We ran r2SCAN on corundum-type Mg₄Nb₂O₉ and found that its E_form is -3.00 eV per atom. In the lab, it shows a formation enthalpy of -3.057 eV/atom (powder, DSC heat of reaction of MgO with Nb2O5).